First-principles data

Cs2SiH6 (Fm-3m) by r2SCAN → enthalpy of formation -0.29 eV per atom
Fe₇Si (I4/mmm), (1 0 0) facet, 3.9 Å thick by HISS (remark: doubtful: the cells may be in different spin or electronic states, so their differences needn't come from the stated change) → vacuum work function 4.47 eV
monoclinic Y₂O₃ (C2/m), scandium substituting for yttrium (site 1 of 3), 1-in-18 replacement by r2SCAN → calculated largest gap near E_F 4.571 eV, calculated HOMO-LUMO gap 4.571 eV; vs experiment: undoped Y2O3 (Ia-3): band gap 5.5 eV
CdZn4S2Te3 (Cm) by WC (remark: doubtful) → directional harmonic mean hole mass ⟨1/m_h*⟩⁻¹ 0.214 m₀
SnPt₃S₄Se₄ (Cm), isolated sheet, 1 layer thick by LDA (remark: doubtful) → E_vac − E_VBM 5.99 eV
In₂Ge (Fm3̄m) by PBEsol → enthalpy of formation 0.11 eV per atom
ordered Sc₀.₅Al₀.₅N (Pm), neutral aluminum vacancy (site 3 of 4), 32-atom cell, μ_i = μ_i(pure element) by r2SCAN (remark: doubtful: the cell, or its vacuum, may be too small for this result) → ΔE_f 8.72 eV
Ca2Ru4B2SnSi3 (I4mm) by PBEsol → density of states N(E) averaged over approximately E_F ± 0.4 eV 0.334 states/eV per atom, ΔH_mix relative to CaRu₂BSi₂ (P4/mmm) and CaRu₂BSn₂ (P4/mmm) 8.983 meV atom⁻¹
TaRuAu (I4mm), (1 1 0) facet, 4.7 Å thick by N12 → vacuum work function 4.54 eV
Mg3Au2Zn2 (Cmmm), (100) surface, 10.1 Å film by PET-MAD-S 1.6 (machine-learned potential) → specific surface energy 1.11 J/m^2
GaAl₅Sb₆ (R3), mercury substituting for gallium, 1-in-4 replacement by PBEsol (remark: doubtful) → substitution energy 0.84 eV
InAl₂As₂Sb (I4̄m2) by r2SCAN+D4+SOC → directional harmonic mean hole mass ⟨1/m_h*⟩⁻¹ 0.169 m₀
WMo₂SSe₅ (Cm), isolated sheet, 1 layer thick by PET-OMAD-S+D3(BJ) (machine-learned potential) → cleavage energy 0.88 J/m^2
ordered GaP₀.₅As₀.₅ (P1), tin substituting for gallium (site 3 of 4), biaxial ε_∥ = +2% in (010) ({110} in cubic indices), 1/16 substitution by MGGAC → calculated largest gap near E_F 1.859 eV, calculated HOMO-LUMO gap 0.000 eV; vs experiment: undoped GaP0.5As0.5 (alloy, F-43m): band gap 2.0 eV (300 K)
ZrAgAl (P31m), neutral Ag vacancy (next to 6 Al and 3 Zr), 27-atom cell, from the pure elements by r2SCAN → ΔE_f 0.95 eV
TaCo₆Ge₆ (P6/mmm) by PBEsol → density of states N(E) averaged over approximately E_F ± 0.4 eV 0.735 states/eV per atom, G_Hill 114.5 GPa, polycrystalline Young's modulus (Hill) 289.5 GPa, elastic stiffness coefficient c11 348.8 GPa, elastic stiffness coefficient c12 114.5 GPa, elastic stiffness coefficient c13 118.6 GPa